Simulation summary

Compound & Space group & Method & Theoretical band gap [eV] & observed \\
\hline
Ba$_2$ZnS$_3$ & Pnma, #62 & HSE06 hybrid DFT & 2.94 & band gap = 3.18 eV (powder, optical absorption spectrum) \\
Ba$_7$I$_2$F$_{12}$ & P-6, #174 & DD-r²SCANH with spin-orbit coupling & 7.31 & - \\
BaSrS$_2$ & R-3m, #166 & r²SCAN+rVV10 & 2.59 & - \\
SnAs$_2$O$_7$ & C2, #5 & evGW0 & 5.81 & - \\
BiAs$_3$O$_6$ & P-1, #2 & HSE06 hybrid DFT & 3.90 & - \\
In$_8$Ga$_7$Al$_{16}$RhO$_{48}$ & P2, #3 & HSE06 hybrid DFT & 3.04 & - \\
Ac$_3$SiN$_4$F & I4/mcm, #140 & DD-r²SCANH with spin-orbit coupling & 2.94 & - \\
BaTiN2 & P21/c & r2SCAN meta-GGA & 1.97 & - \\
PtTe & R-3m & r2SCAN meta-GGA & 0.00 & band gap = 0 eV (a metal, no gap) \\
LaGeSbO$_6$ & P312, #149 & HSE06 hybrid DFT & 5.61 & - \\
Rb$_2$Sn$_2$O$_3$ & R-3m, #166 & HSE06 hybrid DFT & 1.75 & - \\
Sc$_2$Si$_2$O$_7$ (scandium disilicate) & P-1, #2 & HSE06 hybrid DFT & 5.91 & - \\
InGa$_3$Te$_4$ & P3m1, #156 & HSE06 hybrid DFT & 0.88 & - \\
MnCrHfO$_7$ & P-3, #147 & r2SCAN meta-GGA & 2.58 & - \\
Sc12Co2OsSnSi2 & P-6 & r2SCAN meta-GGA & 0.00 & - \\
Sr$_{15}$LaTi$_7$IrO$_{32}$ & Pm, #6 & r²SCANh & 2.22 & - \\
Sc3TaC3 & R3m & r²SCAN+rVV10 & 0.00 & - \\
SnTe (tin telluride) & Pnma, #62 & HSE06 hybrid DFT & 0.28 & SnTe (phase not stated): band gap = 0.3 eV (4.2 K, direct, band order inverted at L) \\
RbZr$_2$N$_3$ & P-3m1, #164 & r²SCANh & 2.50 & - \\
In2N2HCl & P-3m1 & HSE06+D3 & 1.52 & - \\
BiMgTaO$_6$ & P4$_2$nm, #102 & HSE06 hybrid DFT & 2.65 & - \\
(COS)$_2$(CO$_2$)$_9$ & P-1, #2 & HSE06 hybrid DFT & 5.95 & - \\
Zn$_4$GeTe$_5$ & I-4, #82 & DD-RSH-CAM with spin-orbit coupling & 1.71 & - \\
Cu$_8$Cd$_7$PdAl$_8$S$_{24}$ & Cm, #8 & r²SCANh & 0.29 & - \\